Calculated properties

compound	space group	system	experimental value	theory	result
MoRh2Cu	I4/mmm	-	-	r2SCAN	unit cell dimension a 3.866 Å; unit cell dimension c 7.282 Å; density 11.15 g cm⁻³; average nearest-neighbor distance ⟨dNN⟩ 2.655 Å; mean interatomic distance between rhodium and its 12 nearest neighbouring atoms 2.681 Å
Ta2V2C3	P-1, #2	-	-	r2SCAN	unit cell dimension a 3.067 Å; b 5.207 Å; unit cell dimension c 5.387 Å; density 10.47 g cm⁻³; average nearest-neighbor distance ⟨dNN⟩ 2.062 Å; mean interatomic distance between vanadium and its 4 nearest neighbouring atoms 2.031 Å
Ta2Se	P4/nmm, #129	-	a = 3.375, c = 9.832 Å	r2SCAN+rVV10	unit cell dimension a 3.368 Å; unit cell dimension c 9.982 Å
Ir3B2	Fdd2, #43	-	-	r2SCAN	unit cell dimension a 10.11 Å; b 12.09 Å; unit cell dimension c 3.888 Å
SrGeS3	Pm-3m, #221	-	-	r2SCAN	unit cell dimension a 4.784 Å; density 3.889 g cm⁻³; average nearest-neighbor distance ⟨dNN⟩ 2.590 Å; mean interatomic distance between germanium and its 6 nearest neighbouring atoms 2.392 Å
Mo2Cr	P-3m1, #164	rhenium dopant on a molybdenum site, 1 out of 18	-	r2SCAN	unit cell dimension a 4.311 Å; unit cell dimension c 2.664 Å; mean dopant-site bond length (CN = 8) 2.642 Å; relative variation of the volume per atom -0.261 %
InGa2AlAs4	Amm2, #38	tin dopant on an indium site, 1 out of 8	-	r2SCAN	unit cell dimension a 4.090 Å; b 8.194 Å; unit cell dimension c 11.60 Å; mean dopant-site bond length (CN = 4) 2.608 Å; relative variation of the volume per atom 0.564 %
CdGaNO	Pca21, #29	indium dopant on a gallium site, 1 out of 8	-	r2SCAN	unit cell dimension a 5.854 Å; b 6.943 Å; unit cell dimension c 5.402 Å; mean dopant-site bond length (CN = 4) 2.110 Å; relative variation of the volume per atom 2.260 %
Cr2AgS4	I41/amd, #141	zinc dopant on a silver site, 1 out of 4	-	PBEsol	unit cell dimension a 7.033 Å; unit cell dimension c 9.959 Å; mean dopant-site bond length (CN = 4) 2.314 Å; relative variation of the volume per atom -0.745 %
Ti5Pt3	Cmmm	-	-	r2SCAN	unit cell dimension a 7.845 Å; b 8.212 Å; unit cell dimension c 3.916 Å
Y6RhZn	C2/m, #12	-	-	r2SCAN	unit cell dimension a 6.979 Å; b 6.975 Å; unit cell dimension c 9.713 Å
delafossite YCuO2	R-3m	Au substituting for Cu, 1 in 7	-	HSE06	unit cell dimension a 3.529 Å; unit cell dimension c 17.22 Å; mean dopant-site bond length (CN = 2) 1.987 Å; relative variation of the volume per atom 0.973 %
YSbS3	P21/m, #11	phosphorus dopant on an antimony site, 1 out of 6	-	r2SCAN	unit cell dimension a 7.514 Å; b 3.985 Å; unit cell dimension c 7.691 Å; mean dopant-site bond length (CN = 3) 2.185 Å; relative variation of the volume per atom -1.586 %
BaCaZnIn	F-43m, #216	zirconium dopant on a calcium site, 1 out of 8	-	r2SCAN	unit cell dimension a 7.958 Å; mean dopant-site bond length (CN = 8) 3.047 Å; relative variation of the volume per atom -0.930 %
SbAsS3	Pnma	-	-	r2SCAN+D3(BJ)	unit cell dimension a 11.26 Å; b 3.706 Å; unit cell dimension c 11.29 Å
Fe2PtNiN	P4/mmm, #123	cobalt dopant on a nickel site, 1 out of 6	-	r2SCAN	unit cell dimension a 3.857 Å; unit cell dimension c 3.782 Å; mean dopant-site bond length (CN = 2) 1.908 Å; relative variation of the volume per atom -0.044 %